Simulation summary

DFT-PBEsol gives PdNi2Si2 [No. 139] (under 6 GPa pressure) a V/N of 12 Å³/atom. When Co (P63/mmc) is measured, the Poisson's ratio is 0.32 (single crystal, Voigt-Reuss average of measured single-crystal constants), the longitudinal speed of sound is 5.88 km/s (293 K) and the transverse speed of sound is 3.1 km/s (293 K). When Co (phase not stated) is measured, the Debye temperature is 445 K (limit as T approaches 0 K). PET-OMat-S (machine-learned potential) gives Co [R-3m] a c44 of 82.20 GPa, a polycrystalline Poisson's ratio ν (Hill average) of 0.254, a longitudinal wave speed c_L in a polycrystal of 5.628 km s⁻¹, a transverse acoustic velocity v_T in polycrystalline form of 3.230 km s⁻¹ and an elastic-constant Debye temperature T_D of 482.8 K.